{"formula": "HgTiNSb", "sg": "#156", "xc": "DFT-PBE", "V/N [A^3/atom]": 24}
{"formula": "LaNiO3", "sg": "#221", "case": "under 3 GPa", "expt.": "LaNiO3 (R-3c) at ambient pressure: volume = 11.25 Å³/atom (diffraction)", "xc": "SevenNet-l3i5 (machine-learned potential)", "V/N [A^3/atom]": 11}
{"formula": "CoNi3Si8", "sg": "#65", "case": "+1% biaxial strain parallel to (001)", "xc": "MS2", "V/N [A^3/atom]": 13}
{"formula": "GaAl2", "sg": "#15", "case": "under 8 GPa", "xc": "PET-OMAD-S (machine-learned potential)", "V/N [A^3/atom]": 15}
{"formula": "AlBAs2", "sg": "#187", "xc": "PBE+D3(BJ)", "V/N [A^3/atom]": 22}
{"formula": "ordered ZnS0.6Se0.2Te0.2", "sg": "#44", "xc": "PET-OMAD-S (machine-learned potential)", "V/N [A^3/atom]": 21}
{"formula": "aluminium niobate", "sg": "#65", "case": "-1% biaxial strain parallel to (001)", "xc": "PET-OMat-S (machine-learned potential)", "V/N [A^3/atom]": 11}
{"formula": "BaBe3O4", "sg": "#190", "xc": "revPBE", "V/N [A^3/atom]": 11}
{"formula": "ordered W0.75Mo0.25Te0.25Se1.75", "sg": "#6", "case": "-1.5% biaxial strain parallel to (001)", "xc": "MACE-MPA-0+D3(BJ) (machine-learned potential)", "V/N [A^3/atom]": 21}
{"formula": "MnCoF4", "sg": "#65", "xc": "PET-OMat-S (machine-learned potential)", "V/N [A^3/atom]": 13}
{"formula": "Nb7Co6", "sg": "#166", "xc": "DFT-PBEsol", "V/N [A^3/atom]": 14}
{"formula": "Sn4C3Ge", "sg": "#156", "case": "-2.4% biaxial strain parallel to (11-20)", "xc": "rev-vdW-DF2", "V/N [A^3/atom]": 19}
{"formula": "Hf4AuAgAl6", "sg": "#12", "case": "+1% biaxial strain parallel to (001)", "xc": "DFT-PBEsol", "V/N [A^3/atom]": 17}
{"formula": "Mg3Ag13", "sg": "P4mm", "case": "-2% biaxial strain in the (001) plane", "xc": "EAM (force field)", "V/N [A^3/atom]": 18}
{"formula": "Ba2ZrRuO6", "sg": "P4/mmm", "xc": "DFT-PBEsol", "V/N [A^3/atom]": 14}
{"formula": "fcc aluminium", "expt.": "volume = 16.60 Å³/atom (diffraction)", "xc": "SCAN", "V/N [A^3/atom]": 16}